Calculated properties

According to GW (G0W0 from r2SCAN), NaNbO₂ (P6₃/mmc, hexagonal) has a calculated band gap of 2.26 eV.
At the OFR2 level, TiPdNiAl (F4̄3m, cubic) shows a calculated band gap of 0.00 eV.
At the GGA-PBEsol level, ordered Ba₀.₅Ca₀.₅Si₂ (I4̄m2, tetragonal) shows a density of states within about 0.2 eV of the Fermi level of 0.295 states/eV per atom, a Drude plasma energy (mean over directions) of 3.383 eV, a Drude plasma energy (in the basal plane) of 3.684 eV, a Drude plasma energy (along c) of 2.681 eV, a resistivity times mean free path, ρλ (mean over directions) of 26.18 10⁻¹⁶ Ω m² and a resistivity times mean free path, ρλ (in the basal plane) of 22.68 10⁻¹⁶ Ω m².
According to r2SCAN meta-GGA, ordered Ga₀.₇₅Al₀.₂₅P₀.₅Sb₀.₅ (Cmm2, orthorhombic) (remark: doubtful) has a mean electron mass of 0.17 electron masses.
At the r2SCAN meta-GGA level, L10 VRh shows an energy of formation of -0.40 eV per atom.
At the HSE06 hybrid DFT level, TaPt₂Cu (Pmmm, orthorhombic) shows a density of states within about 0.2 eV of the Fermi level of 0.360 states/eV per atom and a mean Fermi velocity of 7.430 10⁵ m/s.
At the rev-vdW-DF2 level, PtPd2In (P4/mmm) shows a density of states within about 0.2 eV of the Fermi level of 0.828 states/eV per atom, a mean Fermi velocity of 3.583 10⁵ m/s, a shear modulus (Hill average) of 53.68 GPa, a Young's modulus (Hill average) of 145.9 GPa, an elastic constant C11 of 216.7 GPa and an elastic constant C12 of 147.9 GPa.
According to SCAN, Ga₂AlPAs₂ (P3m1, trigonal) has a mean electron mass of 0.08 electron masses.
According to r2SCAN meta-GGA, Cd6Hg2Se5Te3 (P3m1) (remark: without LO-TO splitting) has a top optical phonon of 187 cm⁻¹.
At the PET-OMAD-S+D3(BJ) (machine-learned potential) level, Ba₂Ag₂Cd₂S₅ (C2/m, monoclinic) shows a bulk modulus of 52 GPa.
At the SevenNet-0 (machine-learned potential) level, Nb₂VAu (Ama2, orthorhombic) shows a lowest optical phonon at the zone centre (negative if imaginary) of 76.56 cm⁻¹.
According to DFT-LDA, 1T-germanium(II) iodide (under biaxial strain of +1.5% in the (0001) plane) has a lowest optical phonon at the zone centre (negative if imaginary) of 81.24 cm⁻¹.
According to HSE06 hybrid DFT, SrHfPt₂ (P4/mmm, tetragonal) (remark: without LO-TO splitting) has a top optical phonon of 153 cm⁻¹.
According to optPBE-vdW, NbAl (P2₁3, cubic) has a density of states within about 0.2 eV of the Fermi level of 0.875 states/eV per atom.
At the HSE06 hybrid DFT level, Rb4HCl2Br (P2/m) (-1% uniaxial strain along [100]) (remark: without LO-TO splitting) shows a top optical phonon of 435 cm⁻¹.
At the AM05 level, In₆SbAs₅ (Cm, monoclinic) (remark: doubtful: it includes the strain energy of another functional's geometry) shows an energy of formation of -0.08 eV per atom.
At the GGA-PBEsol level, Cs₅F₄Cl (C2/m, monoclinic) (+3.38% [100]/[010] shear strain) shows an energy relative to the unstrained cell of 1.391 meV/atom and a shear stress of 0.454 GPa.
According to SevenNet-0 (machine-learned potential), BaAg₂SiS₄ (I222, orthorhombic) (remark: without LO-TO splitting) has a top optical phonon of 443 cm⁻¹.
According to LAK, ordered GaSb₀.₇₅P₀.₂₅ (P4̄3m, cubic) (-1.5% uniaxial deformation along [111]) has an energy relative to the unstrained cell of 2.128 meV/atom and a uniaxial stress, positive in tension of -1.740 GPa.
According to CAM-B3LYP, K₃Lu₃Se₂S₄ (C2/m, monoclinic) has a shear modulus (Hill average) of 27.32 GPa, a Young's modulus (Hill average) of 67.98 GPa, a highest zone-centre vibration of the computed cell of 269.0 cm⁻¹, an energy of mixing from KLuSe2 and KLuS2 in the P-3m1 structure of 4.773 meV/atom, a Poisson's ratio (Hill average) of 0.244 and a longitudinal speed of sound in a polycrystal of 4.089 km/s.
According to r2SCAN meta-GGA, trigonal barium silicide (P3̄m1, trigonal) (+1.2% uniaxial deformation along [0001]) has a volume of 25.8 Å³ per atom. In the lab, unstrained BaSi2 (P-3m1) shows a volume of 25.20 Å³/atom (diffraction).
At the r2SCAN meta-GGA level, CuAgCdGeTe₄ (I4̄, tetragonal) shows a density of 5.924 g/cm³, a mean distance to the nearest neighbour of 2.636 Å, a lattice constant a of 6.310 Å, a lattice constant c of 12.20 Å, a mean distance from Cu to its 4 nearest neighbours of 2.563 Å and a mean distance from Ag to its 4 nearest neighbours of 2.765 Å.
At the HSE06 hybrid DFT level, scheelite lutetium orthoniobate shows a volume of 12.0 Å³ per atom.
At the GGA-PBEsol level, hexagonal gadolinium sesquioxide (+1.12% [11̄00]/[0001] shear strain) shows a net moment of 2.80 μB per atom.
At the r2SCAN meta-GGA level, anatase HfO2 (I41/amd) (+1% uniaxial strain along [001]) shows a mean transverse strain of -0.309 %.
At the TASK level, ZnTa2O6 (P42/mnm) (-1.5% uniaxial strain along [001]) shows a calculated band gap of 4.00 eV. In the lab, unstrained ZnTa2O6 (Pbcn) shows a band gap of 4.36 eV.
According to GGA-PBEsol, Sc₃ZrCu₂ (P4/mmm, tetragonal) has a density of states within about 0.2 eV of the Fermi level of 0.886 states/eV per atom, a shear modulus (Hill average) of 44.03 GPa, a Young's modulus (Hill average) of 113.2 GPa, an elastic constant C11 of 140.9 GPa, an elastic constant C12 of 59.55 GPa and an elastic constant C13 of 65.39 GPa.
According to GGA-PBEsol, Rb₂HOBr (P2₁/m, monoclinic) (-0.5% uniaxial deformation along [001]) has a lowest optical phonon at the zone centre (negative if imaginary) of 33.87 cm⁻¹, a mean electronic relative permittivity of 2.610 and a long-wavelength refractive index (mean over directions) of 1.616.
According to r2SCAN meta-GGA, YRu₂SiP (I4mm, tetragonal) (remark: without LO-TO splitting) has a top optical phonon of 416 cm⁻¹.
According to PET-MAD-S 1.6 (machine-learned potential), BaPtZn (P6̄m2, hexagonal) (remark: without LO-TO splitting) has a top optical phonon of 173 cm⁻¹.
According to r2SCAN+rVV10, RbBiOTe (R3m) has a calculated smallest direct gap of 1.568 eV.
At the r2SCAN meta-GGA level, Cd6BeS7 (R3m) shows a volume of 23.8 Å³ per atom.